Compound; Symmetry; Case; Method; Remark; Maximum zone-center phonon frequency (no LO-TO splitting) [cm⁻¹]; experiment
cesium rubidium palladium chloride (CsRbPdCl4); Pmmm, No. 47; -; DFT-PBEsol; without LO-TO splitting; 331; -
copper manganese indium sulfide (CuMn2InS4); I-42m, No. 121; -; DFT-r2SCAN; without LO-TO splitting; 322; -
intermetallic BaPd; R-3m, No. 166; -; DFT-HSE06; without LO-TO splitting; 163; -
intermetallic WPt2Cu; P4/mmm, No. 123; +1.5% biaxial (100) strain at constant perpendicular cell length; PET-OMAD-S (machine-learned potential); without LO-TO splitting; 191; -
Mg6In2C; P4/mmm; -; MACE-MPA-0 (machine-learned potential); without LO-TO splitting; 440; -
intermetallic Al8In; I4/mmm, No. 139; -; PET-OMat-S (machine-learned potential); without LO-TO splitting; 267; -
Li2YO6I; R-3; at 8 GPa; DFT-PBEsol; without LO-TO splitting; 778; -
rubidium potassium silver selenide (RbKAg2Se2); P-3m1, No. 164; -; DFT-PBEsol; without LO-TO splitting; 156; -
tetragonal ZnP2; -; biaxially strained by +1% in the (001) plane; DFT-PBEsol; without LO-TO splitting; 470; -
hcp Al; -; +0.8% [0001] uniaxial strain; DFT (LDA); without LO-TO splitting; 310; -
indium aluminum sulfide (In3AlS6); Cm, No. 8; -; rVV10; without LO-TO splitting; 509; -
intermetallic TiNiCoAl; F-43m, No. 216; under 8 GPa pressure; BEEF-vdW; without LO-TO splitting; 350; -
intermetallic VCr; Pm-3m, No. 221; -; DFT (LDA); without LO-TO splitting; 331; -
Ga2O3; Ia-3; -; DFT-PBEsol; without LO-TO splitting; 695; Ga2O3 (monoclinic beta, C2/m): highest zone-centre phonon = 766.9 cm⁻¹ (single crystal, 293 K, polarized micro-Raman)
Hg5SSe4; I4/mmm, No. 139; -; SevenNet-l3i5 (machine-learned potential); without LO-TO splitting; 187; -
intermetallic HfAuAl; P-6m2, No. 187; -; MACE-MPA-0 (machine-learned potential); without LO-TO splitting; 327; -